DFT results

ScInGa2N4 (Pm)
functional: RPBE
calculated band gap: 1.58 eV

rhombohedral Lu4IrCuZn2(10-10) surface (R-3m), 6.9 Å film
functional: r2SCAN
work function: 3.39 eV

hexagonal TiMoS2Se2 (P-6m2)
functional: optB88-vdW
density of states within about 0.4 eV of the Fermi level: 0.340 states/eV per atom

monoclinic Hf4ZrTiN6 (Cm), Nb substitutional on Hf (NbHf) (site 1 of 4), 12.5% Nb
functional: r2SCAN
density of states within about 0.4 eV of the Fermi level: 0.325 states/eV per atom

monoclinic Pd4AuAgSn4 (Pm)
functional: LDA
density of states within about 0.4 eV of the Fermi level: 0.325 states/eV per atom

monoclinic In4GaAlAs5P (Cm)
functional: PET-OMAD-S (machine-learned potential)
longitudinal speed of sound in a polycrystal: 4.370 km/s
transverse speed of sound in a polycrystal: 2.372 km/s
elastic Debye temperature: 266.4 K

tetragonal RuIn3(001) surface (P42/mnm), 7.2 Å film
functional: PBE
work function: 4.17 eV

trigonal vanadium diselenide (P-3m1), free-standing 2D crystal, 1 layer
functional: rev-vdW-DF2
work function: 5.27 eV
lab value: VSe2 (P-3m1): work function = 5 eV (film, 1 layer, 300 K, synchrotron photoemission)